First-principles data

Bi3SbSe6 (space group R3m) / HSE06+D3 / cell volume per atom: 26.9 Å^3/atom
Zr₅Ge₂Sb₂ (space group Cmcm) / r2SCAN meta-GGA / cell volume per atom: 20.5 Å^3/atom
Sr3AlSb3 (space group Cmce) / r2SCAN meta-GGA / cell volume per atom: 34.6 Å^3/atom
alumotantite (AlTaO₄) / HSE06 hybrid DFT / cell volume per atom: 10.0 Å^3/atom; vs measured: volume 10.06 Å³/atom (diffraction)
TlU₃O₉ (space group P6/mmm) / r2SCAN meta-GGA / cell volume per atom: 17.8 Å^3/atom
CuSi₆₄ (space group R3̄m) / r2SCAN meta-GGA / cell volume per atom: 20.0 Å^3/atom
CeFe₂Al₁₀ (space group Cmcm) / r2SCAN meta-GGA / cell volume per atom: 15.6 Å^3/atom
PrTh31 (space group Pm-3m), no spin / r2SCAN meta-GGA / cell volume per atom: 32.3 Å^3/atom
Li₅Ni₇O₁₂ (space group P1) / r2SCAN meta-GGA / cell volume per atom: 8.5 Å^3/atom
Co₂₅Ni₄ (space group I4̄3m) / r2SCAN meta-GGA / cell volume per atom: 10.8 Å^3/atom
Mo₃P (space group I4̄2m) / r2SCAN meta-GGA / cell volume per atom: 14.4 Å^3/atom; vs measured: volume 14.46 Å³/atom (173 K, diffraction)
Bi₃OTe₃ (space group P6₃/m) / r2SCAN+rVV10 / cell volume per atom: 32.4 Å^3/atom
ScHf₄C₃N₂ (space group R3̄m) / r2SCAN meta-GGA / cell volume per atom: 12.1 Å^3/atom
WIr₂ (space group Cmcm) / r2SCAN meta-GGA / cell volume per atom: 14.6 Å^3/atom
MnSiF₆ (space group R3̄) / HSE06 hybrid DFT / cell volume per atom: 12.9 Å^3/atom
Ti3Ge2 (space group P4/mbm) / r2SCAN meta-GGA / cell volume per atom: 16.0 Å^3/atom